Calculated properties

Crystal & Symmetry & Case & Theory & Remark & Result & experimental value \\
\hline
SiAsS & Pnna & - & vdW-DF3-opt2 & - & volume 22.8 Å³ per atom & - \\
orthorhombic molybdenum nickel boride & - & - & r2SCAN+DMFT at 600 K with a fixed double counting, paramagnetic & - & paramagnet's gap by DMFT 0.0 eV; mass enhancement by DMFT 1.13; electronic heat capacity coefficient γ by DMFT, per formula unit 4.4 mJ/(mol K²); instantaneous local moment by DMFT 1.719 μB; lasting local moment by DMFT 0.09 μB & band gap = 0 eV (metallic, no gap) \\
CaGd4O7 & P-1 & - & DFT-HSE06 & - & computed least direct gap 5.33 eV & - \\
Ba$_3$AlF$_9$ & Pnma, orthorhombic & - & diffusion Monte Carlo on cohesion (with LDA's fixed nodes) & - & cohesive energy by diffusion Monte Carlo 5.42 eV per atom & - \\
ZnNi$_2$O$_3$(O$_2$) & C2/m, monoclinic & - & DFT-r2SCAN & - & volume 10.6 Å³ per atom & - \\
TiCoBi & F-43m, cubic & (110) facet, no spin & DFT-PBEsol & - & surface energy 1.64 J/m² & - \\
calcite-type scandium borate & - & - & G0W0@r2SCAN & - & least direct gap by G0W0 from r2SCAN 7.60 eV; excess of the least direct gap over the band gap by G0W0 from r2SCAN 0.00 eV & - \\
ordered Mg$_{0.5}$Cd$_{0.5}$SiP$_2$ & I-4, tetragonal & - & DFT-r2SCAN & - & formation energy -0.41 eV per atom & - \\
NaNbO$_2$ & P6$_3$/mmc, hexagonal & - & DFT-HSE06 & - & computed least direct gap 2.41 eV; computed band gap with spin-orbit coupling 2.26 eV & - \\
CuBS$_2$ & I-42d, tetragonal & - & DFT-r2SCAN & - & computed band gap 1.95 eV & optical gap = 3.61 eV (at an unstated temperature, by diffuse reflectance, on a powder) \\
RbCu2S3 & Cmcm & - & DFT-r2SCAN & - & mass that the first step gives off as S 3.1 % & - \\
Zr6ZnO & P-1 & - & DFT-r2SCAN & - & bulk modulus 112 GPa & - \\
CdMnTe$_2$ & R3m, rhombohedral & (11-20) facet & r2SCAN+rVV10 & - & ionization potential 5.69 eV & - \\
silver thioarsenate (Ag$_3$AsS$_4$) & I-42m, tetragonal & - & DFT-HSE06 & - & volume 23.1 Å³ per atom & Ag3AsS4 (Pmn21): volume = 22.33 Å³/atom (diffraction) \\
ordered In$_{0.5}$Al$_{0.5}$O & R-3m, rhombohedral & - & DFT-HSE06 & without spin-orbit coupling & computed band gap 0.00 eV & - \\
KCu$_4$P$_2$ & R-3m, rhombohedral & no spin & DFT-r2SCAN & - & formation energy -0.26 eV per atom & - \\
Ca$_4$MnO$_5$ & C2/m, monoclinic & - & r2SCAN+U & - & net magnetic moment 0.00 μB per atom & - \\
NbV$_3$O$_8$ & P2/m, monoclinic & - & r2SCAN+U & - & bulk modulus 217 GPa & - \\
NiSnF6 & R-3 & - & r2SCAN+U & - & formation energy -2.59 eV per atom & - \\
Zr$_2$S & Pnnm, orthorhombic & - & DFT-PBEsol & - & bulk modulus 143 GPa & - \\
TiV2O4 & Imma & - & r2SCAN+U & - & shear modulus 60 GPa; Young's modulus 164 GPa & - \\
KBaP & F-43m & - & DFT-r2SCAN & - & formation energy -0.88 eV per atom & - \\
MgCr2S4 & Fd-3m & - & DFT-HSE06 & - & formation energy -1.23 eV per atom & - \\
Th$_3$GeSi & Cmmm, orthorhombic & (110) facet & DFT-r2SCAN & - & surface energy 1.36 J/m² & - \\